With r²SCAN+rVV10, we obtain for Rb2AgSbCl6 [R-3] a V/N of 28.8 A^3/atom.
With DFT (r2SCAN), we obtain for KSb4F13 [I-4] a V/N of 16.1 A^3/atom. Experiment gives KSb4F13 (I4/m) a volume of 16.42 Å³/atom (diffraction).
Calculations on AcPt2Ge [Cmcm] with DFT-LDA yield a V/N of 20.8 A^3/atom.
Calculations on rhombohedral strontium monouranate with DFT (PBEsol) yield a V/N of 13.4 A^3/atom.
Calculations on BiTe2 [C2/m] with r²SCAN+rVV10 yield a V/N of 35.1 A^3/atom.
Calculations on LaIr2Ga2 [P4/nmm] with DFT (PBE) yield a V/N of 19.3 A^3/atom.
Calculations on NiSe [R3m] with DFT (r2SCAN) yield a V/N of 16.0 A^3/atom. Experimentally, NiSe (P63/mmc) has a volume of 15.55 Å³/atom (diffraction).
With r²SCAN+rVV10, we obtain for TlYO2Br2 [P21/m] a V/N of 23.4 A^3/atom.